DFT results

- monoclinic Bi3SnSe6 (P21/m): r²SCAN+rVV10 volume 29.1 Å³ per atom
- Ca8Pt2In (C2/m): r2SCAN volume 30.9 Å³ per atom
- Ca2MnIrO6 (P21/c): r²SCAN+U volume 11.3 Å³ per atom
- Pr2W2O9 (P21/c): r2SCAN volume 13.1 Å³ per atom [measured: volume 12.95 Å³/atom (diffraction)]
- monoclinic LaAu11Ga (C2/m): r2SCAN volume 19.1 Å³ per atom
- trigonal TiNbCP (P-3m1): r2SCAN volume 13.1 Å³ per atom
- tetragonal KCu2F8 (I422): r2SCAN volume 15.9 Å³ per atom
- hexagonal Zr6NiPb2 (P-62m): r2SCAN volume 22.1 Å³ per atom
- La2CuAg (Pmn21): r2SCAN volume 26.8 Å³ per atom
- rhombohedral Sr2Ca(BO3)2 (R-3m): r2SCAN volume 12.9 Å³ per atom
- rhombohedral Rb3VO3S (R3c): r²SCAN+rVV10 volume 23.7 Å³ per atom
- orthorhombic K2InCl5·H2O (Pnma): r2SCAN volume 22.9 Å³ per atom [measured: volume 22.60 Å³/atom (diffraction)]
- triclinic Cu3RhF8 (P1): r²SCAN+U volume 13.3 Å³ per atom
- Sr3GeP4 (Pnma): r²SCAN+rVV10 volume 24.9 Å³ per atom
- TlCr3O8 (P-3): r²SCAN+U volume 14.8 Å³ per atom
- tetragonal V3Co4Zn (P4/mmm): r2SCAN volume 11.8 Å³ per atom
- EuPSe3 (P21/c): r²SCAN+rVV10 volume 25.8 Å³ per atom [measured: volume 26.50 Å³/atom (diffraction)]
- tetragonal Sr2CrTaO6 (I4/m): r²SCAN+U volume 12.3 Å³ per atom
- cubic TaV4W (F-43m): r2SCAN volume 14.5 Å³ per atom
- orthorhombic ScRh2Ir (Cmmm): r2SCAN volume 14.8 Å³ per atom
- orthorhombic CuInSb2Se5 (Cmc21): r²SCAN+rVV10 volume 24.9 Å³ per atom
- orthorhombic V2P5 (Pnma): r2SCAN volume 13.9 Å³ per atom
- KAl9O14 (P21/c): r2SCAN volume 10.8 Å³ per atom [measured: volume 10.78 Å³/atom (298 K, diffraction)]
- CsCl-type TlBr: r²SCAN+rVV10 volume 30.7 Å³ per atom [measured: volume 31.52 Å³/atom (diffraction)]
- rhombohedral NbTe2 (R-3m): r²SCAN+rVV10 volume 27.5 Å³ per atom [measured: NbTe2 (C2/m): volume 26.20 Å³/atom (diffraction)]
- tetragonal Ca3Sn2 (P4/mbm): r2SCAN volume 31.5 Å³ per atom
- orthorhombic GaCrS3 (Pnma): r2SCAN volume 20.8 Å³ per atom
- orthorhombic YSc3 (Pmmn): r2SCAN volume 27.1 Å³ per atom
- Hf4SiC2Sb (P-6m2): r2SCAN volume 16.4 Å³ per atom
- monoclinic Fe2CoPt8 (C2/m): r2SCAN volume 14.6 Å³ per atom
- rhombohedral YInSe3 (R3m): r²SCAN+rVV10 volume 28.9 Å³ per atom
- monoclinic BaMgP2 (Cm): r²SCAN+rVV10 volume 25.0 Å³ per atom